Calculated properties

[HSE] SnZnAg2STe3 (No. 8), +2% (001) biaxial strain: calculated band gap E_g = 0.4 eV
[LDA (VWN)] montroydite (HgO), uniaxial strain ∥ [100]: +0.75%: calculated band gap E_g = 1.0 eV; vs expt.: unstrained HgO (Pnma): band gap 2.2 eV (at an unstated temperature)
[HSE06+D3(BJ)] AgS2TaO7 (Cmcm), +1.6% biaxial strain in the (100) plane: calculated band gap E_g = 3.6 eV
[LAK] Mg7Tl (P-6m2): volume per atom = 23 Å³/atom
[GGA-PBEsol] Te (No. 148) (remark: doubtful: it relaxed to a cell whose proportions differ from the given one's by over 8%): volume per atom = 33 Å³/atom; vs expt.: Te (P3121): volume 34.00 Å³/atom (diffraction)
[GGA-PBEsol] Ba2Ru3O8 (C2/m), -3.6% biaxial strain in the (001) plane: DOS near E_F (about ±0.4 eV) = 0.625 states/eV per atom, total energy per atom referenced to zero strain = 11.24 meV/atom, mean in-plane normal stress in the tension-positive convention = -2.857 GPa
[HSE] CeCs2Cl6 (No. 164): C33 = 16.84 GPa, C44 = 3.13 GPa, Poisson's ratio (Voigt–Reuss–Hill average) = 0.316, isotropic aggregate V_P = 2.332 km s⁻¹, polycrystalline transverse sound velocity = 1.210 km s⁻¹, θ_D from elastic constants = 124.0 K
[PET-MAD-S 1.6 (machine-learned potential)] Ge6Se5Te (No. 12), uniaxial strain ∥ [100]: -3%: volume per atom = 23 Å³/atom
[GGA-PBEsol] KSmO2 (R-3m), +0.75% uniaxial strain along [11-20]: volume per atom = 17 Å³/atom
[GW (G0W0 from PBE)] BiCuO2 (No. 11), -2.25% (001) biaxial strain: calculated band gap E_g = 1.1 eV
[MACE-MPA-0 (machine-learned potential)] Zn3Cd4MgS8 (No. 156): C44 = 15.39 GPa, Poisson's ratio (Voigt–Reuss–Hill average) = 0.345, isotropic aggregate V_P = 4.481 km s⁻¹, polycrystalline transverse sound velocity = 2.179 km s⁻¹, θ_D from elastic constants = 254.3 K
[HSE06+D3] C14H14Cl2ZnN2O (No. 2): density = 1.633 g/cm3, mean distance to the closest neighbouring atom = 1.233 Å, unit-cell edge length a = 7.872 Å, unit-cell parameter b = 9.090 Å, unit-cell edge length c = 10.38 Å, average of the 5 shortest interatomic distances from the Zn site = 2.285 Å; vs expt.: a = 7.981, b = 16.462, c = 19.508 Å (single crystal, 293 K, single-crystal X-ray diffraction, on the paper's own axes)
[HSE] Mg4SnSiO8 (P3m1), -2% uniaxial strain along [1-100]: calculated band gap E_g = 4.8 eV
[r²SCAN] Ge3Si2C (No. 8), pressure: 12 GPa: unit-cell edge length a = 11.94 Å, unit-cell parameter b = 3.499 Å, unit-cell edge length c = 5.067 Å, density = 4.953 g/cm3, mean distance to the closest neighbouring atom = 2.075 Å, smallest first-neighbour distance of germanium = 1.965 Å
[r²SCAN] In2Cr2C (No. 194) (remark: doubtful: it includes the strain energy of another functional's geometry): E_form = 0.1 eV/atom
[SCAN+rVV10] AuCs5O2Te (No. 123) (remark: doubtful): m_h* (harmonic average over directions) = 1.919 m_e
[TPSS] WMgCd2O6 (No. 14) (remark: doubtful: it includes the strain energy of another functional's geometry): E_form = -1.9 eV/atom
[GGA-PBEsol] Ga3PtFe2 (No. 123): magnetic moment per atom = 0.0 μ_B/atom
[r²SCAN] SnTi8GeN4O2 (No. 44), -2.4% (001) biaxial strain: DOS near E_F (about ±0.4 eV) = 0.479 states/eV per atom, mean in-plane normal stress in the tension-positive convention = -10.00 GPa
[HSE] PdSrBr6 (No. 148), uniaxial [1-100] strain of +2%, laterally clamped: mean distance to the closest neighbouring atom = 2.558 Å, smallest first-neighbour distance of bromine = 2.474 Å, distance from bromine to the furthest atom in its first coordination sphere = 2.475 Å
[r²SCAN] MgRh4CoGa2 (P4/mmm), +2.4% shear strain between [001] and [110] (remark: doubtful: the cells may be in different spin or electronic states, so their differences needn't come from the stated change): total energy per atom referenced to zero strain = 0.917 meV/atom
[TASK] TiHfPb2O6 (No. 123) (remark: doubtful): m_h* (harmonic average over directions) = 0.523 m_e
[optPBE-vdW] CoW8 (No. 139): magnetic moment per atom = 0.2 μ_B/atom
[BEEF-vdW] Ga2Co2RhIrHf2 (No. 115): E_form = -0.6 eV/atom
[GGA-PBEsol] Al4AgNi2 (No. 160): volume per atom = 14 Å³/atom
[r²SCAN] Zr2Ta3NbN2 (P4mm), +1.6% biaxial strain in the (001) plane, other dimensions held: DOS near E_F (about ±0.2 eV) = 0.623 states/eV per atom, total energy per atom referenced to zero strain = 10.59 meV/atom, mean in-plane normal stress in the tension-positive convention = 6.654 GPa
[GW (G0W0 from r2SCAN)] GaCd2CuSe4 (No. 31) (remark: doubtful): imaginary refractive index (589 nm) = 0.236
[HSE] NbTaCr2C4 (No. 10): DOS near E_F (about ±0.2 eV) = 0.163 states/eV per atom, degree of spin polarisation around E_F = 16.69 %, G_Hill = 212.0 GPa, E_VRH = 503.8 GPa, maximum local spin moment = 2.534 μB, Poisson's ratio (Voigt–Reuss–Hill average) = 0.188
[GGA-PBEsol] TiFe2Cd (P4/mmm) (remark: doubtful): C12 = 110.9 GPa, C13 = 98.82 GPa, C33 = 209.1 GPa, C44 = 80.88 GPa, maximum local spin moment = 1.616 μB, Poisson's ratio (Voigt–Reuss–Hill average) = 0.288
[mBEEF] C2HgN2Te2 (No. 64): DOS near E_F (about ±0.4 eV) = 0.354 states/eV per atom
[EAM (force field)] Fe7Ni5 (Pmm2): G_Hill = 38.45 GPa, E_VRH = 105.6 GPa, Poisson's ratio (Voigt–Reuss–Hill average) = 0.373, isotropic aggregate V_P = 4.773 km s⁻¹, polycrystalline transverse sound velocity = 2.147 km s⁻¹, θ_D from elastic constants = 320.7 K
[SevenNet-0+D3(BJ) (machine-learned potential)] Sr2NbN3 (C2/c), +1% biaxial strain in the (001) plane: total energy per atom referenced to zero strain = 1.313 meV/atom, mean in-plane normal stress in the tension-positive convention = 1.193 GPa